Calculated properties

Q: What does r2SCAN+rVV10 give for InBi3S6 (P2_1/m)?
A: The mean atomic volume is 25 A^3/atom.

Q: What does r2SCAN give for FeSm2N3 (Immm)?
A: The mean atomic volume is 13 A^3/atom.

Q: What does r2SCAN+U give for Cu3HoBa2O6 (P4/mmm)?
A: The mean atomic volume is 15 A^3/atom.

Task: estimate the r2SCAN result for FeMn3Sc2 (Cmcm).
Answer: mean atomic volume 16 A^3/atom

Q: What does r2SCAN give for CuPd12Y4 (Im-3m)?
A: The mean atomic volume is 17 A^3/atom.

Q: What does r2SCAN give for Re6La4O19 (I23)?
A: The mean atomic volume is 13 A^3/atom.

Task: estimate the r2SCAN result for CaPtGaSn (Cmc21).
Answer: mean atomic volume 21 A^3/atom

Task: estimate the r2SCAN+rVV10 result for C6H5BrN2O (P21/c).
Answer: mean atomic volume 11 A^3/atom
Experiment gives C6H5BrN2O (P21/c) a volume of 11.86 Å³/atom (293 K, diffraction).

Q: What does r2SCAN+U give for RuFeLi4O6 (C2)?
A: The mean atomic volume is 9 A^3/atom.

Task: estimate the r2SCAN result for MoNi2Pt (Pnma).
Answer: mean atomic volume 13 A^3/atom

Q: What does r2SCAN+rVV10 give for La5Sb4Te (Immm)?
A: The mean atomic volume is 35 A^3/atom.

Q: What does r2SCAN give for AuSrBa2 (R3m)?
A: The mean atomic volume is 51 A^3/atom.

Q: What does r2SCAN give for Al2Ta3N (P4_132)?
A: The mean atomic volume is 14 A^3/atom.

Task: estimate the r2SCAN+U result for Ni2VO7P (Cm).
Answer: mean atomic volume 11 A^3/atom

Task: estimate the r2SCAN result for Pt4Sb (Imma).
Answer: mean atomic volume 17 A^3/atom

Task: estimate the r2SCAN result for Cu2IrGa (F-43m).
Answer: mean atomic volume 13 A^3/atom

Q: What does r2SCAN give for K2La(NO3)5·2H2O (Fdd2)?
A: The mean atomic volume is 13 A^3/atom.

Q: What does r2SCAN give for HfRhPd2 (P4/mmm)?
A: The mean atomic volume is 16 A^3/atom.

Task: estimate the r2SCAN result for PdNiV (Pmmm).
Answer: mean atomic volume 13 A^3/atom

Q: What does r2SCAN give for Pt3Mg4 (R-3m)?
A: The mean atomic volume is 17 A^3/atom.

Q: What does r2SCAN give for La6CoGa2 (P-62m)?
A: The mean atomic volume is 28 A^3/atom.

Q: What does r2SCAN give for YRbP2O7 (P2_1/c)?
A: The mean atomic volume is 16 A^3/atom.
As measured, it has a volume of 15.96 Å³/atom (293 K, diffraction).

Task: estimate the r2SCAN+rVV10 result for Ag2AuS2 (I4/mmm).
Answer: mean atomic volume 20 A^3/atom

Q: What does r2SCAN give for AgPt9Ta2 (P4/mmm)?
A: The mean atomic volume is 16 A^3/atom.